| Formula | Space group | System | lab value | Theory | Atomic volume [Å³/atom] |
|---|---|---|---|---|---|
| Sn<sub>3</sub>Pb<sub>3</sub>Si<sub>2</sub> | Pmm2, orthorhombic | at 0.5 GPa | - | DFT (PBEsol) | 32.4 |
| Ta<sub>2</sub>IrCo<sub>5</sub> | Amm2, orthorhombic | -2.4% biaxial strain in the (010) plane | - | MACE-MPA-0 (machine-learned potential) | 12.4 |
| GeC | R-3m, rhombohedral | - | - | PET-OMat-S (machine-learned potential) | 12.6 |
| Sn<sub>2</sub>GeS<sub>3</sub> | P-3m1, trigonal | - | - | SevenNet-l3i5 (machine-learned potential) | 23.4 |
| BaCaHfTiO<sub>6</sub> | F-43m, cubic | - | - | RPBE | 13.7 |
| SrCaSnZrO6 | F-43m | - | - | DFT (PBEsol) | 13.6 |
| Cd<sub>4</sub>Be<sub>2</sub>S<sub>3</sub>Se<sub>3</sub> | P3m1, trigonal | - | - | MACE-MPA-0 (machine-learned potential) | 23.8 |
| TiNbS<sub>4</sub> | Cmmm, orthorhombic | - | - | DFT (PBEsol) | 19.4 |
| SnGeSi | Imm2 | +2% uniaxial strain along [100] | - | r2SCAN meta-GGA | 25.8 |
| ilmenite-type NiTiO<sub>3</sub> | - | -2.4% uniaxial strain along [1-100] | unstrained NiTiO3 (R-3): volume 10.11 Å³/atom (diffraction) | PET-OMat-S (machine-learned potential) | 10.3 |
| AuCu3-type LuGa<sub>3</sub> | - | - | volume 18.11 Å³/atom (diffraction) | LAK | 18.8 |
| alpha-quartz SiO2 | P3221 | - | volume 12.58 Å³/atom (diffraction) | non-SCC DFTB (tight binding) | 12.3 |
| Pb<sub>3</sub>S<sub>2</sub>Se | I4/mmm, tetragonal | +1% uniaxial strain along [001] | - | r2SCAN meta-GGA | 27.8 |
| B2 MnPd | Pm-3m | - | volume 15.63 Å³/atom (diffraction) | DFT (PBE) | 15.0 |
| Cd<sub>3</sub>SeTe<sub>2</sub> | C222, orthorhombic | - | - | DFT-LDA | 27.7 |
| Ga<sub>2</sub>AlP<sub>3</sub> | P3m1, trigonal | -0.5% biaxial strain in the (11-20) plane | - | DFT (PBE) | 20.7 |
| FeNiO<sub>2</sub> | C2/m, monoclinic | -2.25% uniaxial strain along [010] | - | DFT (PBEsol) | 9.0 |
| In<sub>4</sub>AlP<sub>2</sub>Sb<sub>3</sub> | Imm2, orthorhombic | -0.5% biaxial strain in the (001) plane | - | DFT (PBEsol) | 29.4 |
| willemite-II Si3N4 | I-43d | at 4 GPa | Si3N4 (P63/m) at ambient pressure: volume 10.40 Å³/atom (295 K, diffraction) | WC | 9.6 |
| Co<sub>5</sub>Pd<sub>3</sub> | P-6m2, hexagonal | +0.5% uniaxial strain along [0001] | - | DFT (PBE) | 12.8 |
| Cu<sub>15</sub>Al<sub>4</sub> | P4/mmm, tetragonal | - | - | PET-MAD-S 1.6 (machine-learned potential) | 12.3 |
| Li<sub>2</sub>AuGa | F-43m, cubic | - | volume 14.81 Å³/atom (diffraction) | MACE-MPA-0 (machine-learned potential) | 15.2 |
| BaScFe<sub>2</sub>O<sub>5</sub> | P4/nmm, tetragonal | - | - | PBE+U | 12.9 |
| WN | P6<sub>3</sub>mc, hexagonal | -1.2% biaxial strain in the (0001) plane | unstrained WN (P-6m2): volume 10.23 Å³/atom (diffraction) | DFT (PBEsol) | 11.4 |